Calculated properties

formula  space group  theory  remark  formation energy [eV atom⁻¹]  experiment
Zr4CoCu  Cmmm  DFT-HSE06  -  -0.05  -
GaB2P2Sb  #156  r²SCAN+D4  doubtful: it includes the strain energy of another functional's geometry  -0.03  -
ScYN2  #10  r²SCAN+rVV10  doubtful: it includes the strain energy of another functional's geometry  -2.14  -
CaHgZnS3  P3m1  DFT-r2SCAN  -  -1.02  -
ordered Sn0.5Si0.25Ge0.25  #44  TPSS  doubtful: it includes the strain energy of another functional's geometry  0.10  -
SrCdSi  I-4m2  DFT (LDA)  doubtful: it includes the strain energy of another functional's geometry  -0.37  -
ZrNbVN3  #164  vdW-DF  doubtful: it includes the strain energy of another functional's geometry  -1.41  -
Pt3NbSe2Te6  P3m1  DFT-HSE06  doubtful: it includes the strain energy of another functional's geometry  -0.22  -
Nb2VMn3  #123  MACE-MPA-0 (machine-learned potential)  -  -0.18  -
NbRh2  #63  SevenNet-0 (machine-learned potential)  -  -0.46  -
ordered Cs0.5Rb0.5MgSb  #99  PET-MAD-S 1.6 (machine-learned potential)  -  -0.75  -
MnFeO3  #146  DFT-PBEsol  -  -1.48  -
LuScSe2  #160  r²SCAN+SOC  -  -1.81  -
Be3ZnO4  #121  DFT-r2SCAN  -  -2.59  -
AgSn2  #140  r²SCAN+SOC  -  0.15  -
SrZnP  #12  DFT (LDA)  -  -0.82  -
K2Li2SeTe  P4mm  DFT-PBEsol  -  -1.13  -
CoRh2Ni3Zn6  #71  DFT-PBEsol  -  -0.27  -
CdSiPAs  I212121  r²SCAN+D3(BJ)  -  -0.23  -
Pt5InAs  #123  DFT-HSE06  doubtful: it includes the strain energy of another functional's geometry  -0.54  -
C11b Cr2Al  -  RPA@r²SCAN  doubtful: it includes the strain energy of another functional's geometry  -0.12  formation enthalpy = -32.7 kJ/mol (C11)
CsZn4P2As  P4/mmm  DFT-HSE06  -  -0.39  -
MgZnSi2As4  Pc  PET-OMat-S (machine-learned potential)  -  -0.24  -
LuFeNO  #123  vdW-DF2  doubtful: it includes the strain energy of another functional's geometry  -1.67  -
SrLuCuSe2S  #36  DFT-PBEsol  -  -1.59  -
ordered Ba0.5Sr0.5CaSn  #31  DFT-PBEsol  -  -0.72  -
Cd3Hg2STe4  Imm2  DFT-HSE06  doubtful: it includes the strain energy of another functional's geometry  -0.49  -
ZrTa2Pd3Zn6  #44  DFT-HSE06  -  -0.31  -
SrCaNCl  #164  r²SCAN+rVV10+SOC  -  -1.80  -
hexagonal MgB2  -  LAK  -  -0.15  formation enthalpy = -51.5 kJ/mol (calorimetry)
Al2Rh  #12  AM05  doubtful: it includes the strain energy of another functional's geometry  -0.59  -
ordered InAs0.5Sb0.5  #8  BEEF-vdW  -  -0.15  -